First-principles data

Formula, Space group, System, experimental value, Functional, Remark, Result
Ga6BAs7, R3m, -, -, PET-MAD-S 1.6 (machine-learned potential), -, cell volume per atom 21.4 Å^3/atom
platinum copper phosphide (Pt5CuP), P4/mmm, -, -, BEEF-vdW, -, cell volume per atom 15.4 Å^3/atom
In4AlP3As2, Imm2, -, -, MS0, -, cell volume per atom 25.7 Å^3/atom
bismuth oxide (BiO2), C2/c, biaxially strained by +1.5% in the (100) plane, unstrained BiO2 (C2/c): volume = 13.98 Å³/atom (diffraction), GGA-PBEsol, -, cell volume per atom 14.4 Å^3/atom
Ag7Al3, C2/m, -, -, GGA-PBEsol, doubtful, density of states within about 0.2 eV of the Fermi energy 0.238 states/eV per atom
Ag2MnSeO6, R3, -, -, r²SCAN, -, maximum local spin moment 2.807 μ_B; median of the energy distribution of optical transitions 4.575 eV
r-BS, R-3m, -, "optical gap = 3.1 eV (rhombohedral (r-BS), powder, absorption onset at 400 nm, p-type, UV-vis absorption)", LDA, -, theoretical Eg 1.69 eV
lithium vanadium oxide (Li3VO4), I4/mmm, at the lattice parameters of Li3NbO4, -, GGA-PBEsol, -, K0 70 GPa
Al-Ga compound AlGa, R-3m, biaxially strained by -0.5% in the (0001) plane, -, r²SCAN, "doubtful: the k-mesh, or the interpolation on it, may be too coarse", strain energy 0.393 meV atom⁻¹; ⟨σ∥⟩ (tension positive) -0.733 GPa
Na2Al2SeS3, C2, -, -, PET-MAD-S 1.6 (machine-learned potential), -, min. optical phonon freq. at Γ (imag. as negative) 84.07 cm-1
magnesium iron germanide (Mg2Fe3Ge), R-3m, -, -, AM05+SOC, -, total magnetic moment per atom 0.96 Bohr magnetons per atom
Co-Ir-Al compound CoIrAl, F-43m, -, -, PET-OMat-S (machine-learned potential), without LO-TO splitting, maximum zone-center phonon frequency (no LO-TO splitting) 298 cm-1
K2ZnGeSe4, P4/nbm, -, -, r²SCAN, -, formation enthalpy -0.96 eV/atom
TiAl2, I41/amd, +0.75% biaxial strain in the (001) plane, -, GGA-PBEsol, -, theoretical Eg 0.00 eV
mercury zinc sulfide (Hg3ZnS4), P-43m, P-43m configuration, -, HSE06, -, theoretical Eg 1.04 eV
Ca4PS2Cl, I4/mmm, -, -, GGA-PBEsol, -, formation enthalpy -1.96 eV/atom
Co-Ga-Al compound Co5Ga4Al, P4/mmm, [110] axis strained uniaxially by +1.5%, -, GGA-PBEsol, -, cell volume per atom 11.5 Å^3/atom
Hf3TaSiGe, Ama2, -, -, PET-OMat-S (machine-learned potential), -, cell volume per atom 18.4 Å^3/atom
cesium sodium zinc fluoride (Cs2NaZnF6), Fm-3m, -, -, HSE06, -, cell volume per atom 17.0 Å^3/atom
In4AlP4As, R3m, biaxially strained by -2% in the (11-20) plane, -, r²SCAN, -, cell volume per atom 24.5 Å^3/atom
lutetium thallium selenide (LuTlSe2), R-3m, -, -, GGA-PBEsol, -, theoretical Eg 0.81 eV
Mn-Pd-Al compound MnPd2Al4, R-3m, AFM stacking of FM (0001) layers, -, r²SCAN, -, density of states within about 0.4 eV of the Fermi energy 0.405 states/eV per atom; maximum local spin moment 3.305 μ_B
Ba-Li-Pd compound BaLi2Pd, Cmcm, -, -, GGA-PBEsol, -, cell volume per atom 24.3 Å^3/atom
AgBiTe2, R-3m, started as P-3m1, -, vdW-DF3-opt2, doubtful: it includes the strain energy of another functional's geometry, formation enthalpy -0.13 eV/atom